DFT results

Compound, Space group, System, Theory, "Calculated direct gap Eg,dir [eV]", measured
Na₇SbO₆, R3, -, DD-RSH-CAM, 5.907, -
stannite-type SnHgCu₂Se₄, -, -, HISS, 0.665, band gap = 0.17 eV (tetragonal)
Al₃ScZn₂O₈, R3̄m, -, GGA-PBEsol, 3.599, -
Al₂ScYN₄, C2/m, under biaxial strain of +3% in the (001) plane, r²SCAN, 1.951, -
ordered Cd₀.₈Zn₀.₂Te, Imm2, -, GW (G₀W₀@r2SCAN), 1.661, "Cd0.8Zn0.2Te (alloy, F-43m): optical gap = 1.57 eV (300 K, transmission cut-on energy, optical transmission)"
GeSi₅, I4̄m2, -0.8% [001] uniaxial strain, B1WC, 1.175, -
Na2HOCl, P4mm, -, GW (G₀W₀@HSE06), 7.739, -
cubic ZrBaO₃, Pm3̄m, "under uniaxial strain of +2% in the [001] direction, other dimensions fixed", B3PW91, 5.141, "unstrained ZrBaO3 (cubic perovskite, Pm-3m): smallest direct gap = 4.89 eV (UV-visible transmittance)"
Zn7S2Te5, R3m, -, EV93, 0.911, -
SnHfO₄, Cmmm, at p = 3 GPa, HSE, 4.280, -
ordered Ga₀.₇₅Al₀.₂₅N, Amm2, -, SCAN, 2.577, "Ga0.75Al0.25N (alloy, P63mc): band gap = 3.95 eV (film, 106 nm, 300 K, spectroscopic ellipsometry)"
ordered Ge₀.₂₅Si₀.₇₅, Cmcm, -, GLLB-SC, 0.911, -